Simulation summary

Task: estimate the PET-OMat-S (machine-learned potential) result for ScAlN2 [P3m1, trigonal] (under 7.5 GPa pressure).
Answer: mean atomic volume 12.0 Å³/atom

In experiments on unstrained CdSe (P63mc), the volume is 28.05 Å³/atom (diffraction).
Task: estimate the PET-OMat-S (machine-learned potential) result for rocksalt CdSe (-1% (001) biaxial strain).
Answer: mean atomic volume 23.4 Å³/atom

Task: estimate the HSE result for CrNi2Ag [P4/mmm, tetragonal] (under 2.5 GPa pressure).
Answer: mean atomic volume 12.1 Å³/atom

Q: What does Stillinger-Weber (force field) give for CdHg2Zn2S5 [I-4m2, tetragonal]?
A: The mean atomic volume is 22.8 Å³/atom.

Task: estimate the HSE result for TaTiGe [I4/mmm, tetragonal].
Answer: mean atomic volume 16.1 Å³/atom

Q: What does MACE-MPA-0 (machine-learned potential) give for Co4Al3Ge [P4/mmm, tetragonal]?
A: The mean atomic volume is 11.6 Å³/atom.

Q: What does GGA-PBEsol give for ScSbO4 [Cmmm, orthorhombic]?
A: The mean atomic volume is 11.9 Å³/atom.

Task: estimate the PET-OMat-S (machine-learned potential) result for Ba3SrSi2S8 [C2].
Answer: mean atomic volume 28.4 Å³/atom

Q: What does r²SCAN give for KHBr2 [C2/c]?
A: The mean atomic volume is 31.4 Å³/atom.

Task: estimate the HSE12s result for Sn2PbSi [P-6m2, hexagonal].
Answer: mean atomic volume 32.2 Å³/atom

Q: What does mBEEF give for Zr3As4 [I-43d, cubic]?
A: The mean atomic volume is 19.0 Å³/atom.

Q: What does HISS give for TiSi5C6 [P3m1, trigonal]?
A: The mean atomic volume is 10.6 Å³/atom.